## SiO2 (P3121)
DFT-LDA results
calculated maximum gap around the Fermi energy: 5.827 eV
calculated highest occupied to lowest unoccupied eigenvalue gap: 5.827 eV
experiment: band gap 8.9 eV (hexagonal, direct)

## Na6O2BrCl (Fm-3m), neutral Br vacancy, 40-atom cell
HSE06 hybrid DFT results
calculated maximum gap around the Fermi energy: 1.992 eV
calculated highest occupied to lowest unoccupied eigenvalue gap: 0.475 eV
cell spin magnetic moment: 1 Bohr magnetons
largest atomic spin magnetic moment: 0.007 Bohr magnetons

## orthorhombic titanium orthosilicate (TiSiO4) (Pnc2, orthorhombic), vanadium dopant on a titanium site, 1 in 4
AM05+U results
remark: doubtful
calculated maximum gap around the Fermi energy: 1.636 eV

## zinc metagermanate ilmenite, point defect Sb_Ge, 1 in 8
PBEsol+D3 results
calculated maximum gap around the Fermi energy: 1.656 eV
calculated highest occupied to lowest unoccupied eigenvalue gap: 0.000 eV

## monoclinic ordered Ga1.5Al0.5BP3 (Cm, monoclinic), point defect V_Ga^{×} (site 1 of 2), 36-atom cell
DFT (PBE) results
calculated maximum gap around the Fermi energy: 0.599 eV
calculated highest occupied to lowest unoccupied eigenvalue gap: 0.000 eV

## Ga2SeS (R3m), Te substituting for S, 1 in 7
HSE06@PBE results
calculated maximum gap around the Fermi energy: 1.795 eV
calculated highest occupied to lowest unoccupied eigenvalue gap: 1.795 eV

## trigonal selenium (Se) (P3121, trigonal)
SCAN results
calculated maximum gap around the Fermi energy: 0.653 eV
calculated highest occupied to lowest unoccupied eigenvalue gap: 0.653 eV
experiment: band gap 1.8 eV (hexagonal selenium, quoted experimental value)

## CsCl-type thallium(I) iodide (Pm-3m, cubic), point defect I_i^{×}, 32-atom cell
B3LYP results
remark: doubtful: the k-mesh, or the interpolation on it, may be too coarse
calculated maximum gap around the Fermi energy: 0.943 eV
calculated highest occupied to lowest unoccupied eigenvalue gap: 0.943 eV
experiment: undoped TlI (Cmcm): band gap 2.8 eV

## orthorhombic ordered Ta1.5Nb0.5O5 (Pmm2, orthorhombic)
HSE06@PBE results
calculated maximum gap around the Fermi energy: 3.640 eV
calculated highest occupied to lowest unoccupied eigenvalue gap: 3.640 eV

## cubic calcium chloride (CaCl2) (Fm-3m, cubic)
MS2 results
calculated maximum gap around the Fermi energy: 5.447 eV
calculated highest occupied to lowest unoccupied eigenvalue gap: 5.447 eV
experiment: CaCl2 (Pnnm): band gap 10.5 eV (single crystal, XPS and quantum yield)

## orthorhombic Li3PS2Se2 (Fmm2, orthorhombic)
HSE06@PBE results
calculated maximum gap around the Fermi energy: 3.244 eV
calculated highest occupied to lowest unoccupied eigenvalue gap: 3.244 eV

## tetragonal ordered In0.25Ga0.25Al0.5N (P-42m, tetragonal)
DFT (PBEsol) results
calculated maximum gap around the Fermi energy: 1.870 eV
calculated highest occupied to lowest unoccupied eigenvalue gap: 1.870 eV